First-principles data

Gd3YCd12 (P-6m2, hexagonal) by PBEsol => ΔEf -0.31 eV atom⁻¹
Cs4Hg4Tl4BiSb3 (R3m, rhombohedral) by PET-OMat-S (machine-learned potential) => ΔEf -0.21 eV atom⁻¹
UPd2Ge2 (I4/mmm, tetragonal) by r2SCAN (remark: not the ground state; doubtful) => ΔEf -0.59 eV atom⁻¹
Be2Sn2P3Bi (C2) by vdW-DF2 => ΔEf -0.10 eV atom⁻¹
aluminium orthophosphate (AlPO4) (P21, monoclinic) by TPSS (remark: doubtful: it includes the strain energy of another functional's geometry) => ΔEf -2.69 eV atom⁻¹; vs observed: AlPO4 (P3221): formation enthalpy = -1734 kJ/mol (298.15 K, HF solution calorimetry of Juza et al.)
cubic Laves phase ScCo2, ferromagnetic by PBEsol => ΔEf -0.37 eV atom⁻¹; vs observed: ScCo2 (Fd-3m): formation enthalpy = -97.49 kJ/mol (powder, direct synthesis calorimetry)
Cd3Zn3SSe5 (Cm, monoclinic) by MACE-MPA-0 (machine-learned potential) => ΔEf -0.67 eV atom⁻¹
iridium(IV) oxide (IrO2) (P42/mnm, tetragonal) by r2SCAN => ΔEf -0.95 eV atom⁻¹; vs observed: formation enthalpy = -242.7 kJ/mol, or -0.8385 eV/atom (298.15 K)
Au2SiSTe2 (I4mm, tetragonal) by PET-OMat-S (machine-learned potential) => ΔEf 0.05 eV atom⁻¹
GaIn4AsBi4 (R3m, rhombohedral) by r2SCAN => ΔEf -0.06 eV atom⁻¹
NaLi3PtO4 (P1, triclinic) by r2SCAN => ΔEf -1.37 eV atom⁻¹
Hf2ZrSnS8 (C2/m) by SevenNet-l3i5+D3(BJ) (machine-learned potential) => ΔEf -1.37 eV atom⁻¹